| compound | space group | system | theory | remark | result | expt. |
|---|---|---|---|---|---|---|
| Cs2TiBrI5 | No. 107 | - | DFT-LDA | without LO-TO splitting | highest zone-center phonon 241 cm⁻¹ | - |
| YGe2SbTe5 | No. 156 | +1.5% biaxial strain in the (0001) plane | rev-vdW-DF2 | - | computed band gap 0.44 eV | - |
| SrCa2Zr2Nb2O12 | No. 166 | - | SevenNet-0+D3(BJ) (machine-learned potential) | without LO-TO splitting | highest zone-center phonon 902 cm⁻¹ | - |
| BiNbS2Se2 | - | freestanding sheet, +3% biaxial strain in its plane | revPBE | doubtful | electron affinity 4.97 eV | - |
| BiSbSeTe2 | - | sheet, +1.5% uniaxial strain along a shortest lattice vector | HSE06@PBE | - | ionization energy 5.39 eV | - |
| TaNb2AsO10 | No. 6 | - | GGA-PBEsol | - | volume 13.2 Å³ per atom | - |
| Li3Ga2FeS6 | - | freestanding sheet | GGA-PBEsol | not the ground state | mean in-plane Young's modulus of the sheet 36.76 N/m; largest spin moment on one atom 3.367 μB | - |
| WFe2Al | No. 139 | - | PET-OMat-S (machine-learned potential) | doubtful | bulk modulus 225 GPa | - |
| Bi2Te2Se | - | freestanding sheet | GGA-PBEsol | - | ionization energy 5.41 eV | - |
| TiO2 (titania) | No. 181 | -2% biaxial strain in the (0001) plane | GFN1-xTB (tight binding) | - | hole mass (harmonic mean over directions) 2.646 m_e; energy relative to the unstrained cell 2.540 meV/atom; mean in-plane stress, positive in tension -1.199 GPa | unstrained TiO2 (anatase, I41/amd): hole mass = 0.8 m_e |
| rock-salt HfN | Fm-3m | - | GGA-PBEsol | - | volume 11.3 Å³ per atom | volume = 11.53 Å³/atom (diffraction) |
| hcp Ru | P63/mmc | +0.75% biaxial strain in the (0001) plane | EAM (force field) | - | volume 13.8 Å³ per atom | unstrained Ru (P63/mmc): volume = 13.57 Å³/atom (diffraction) |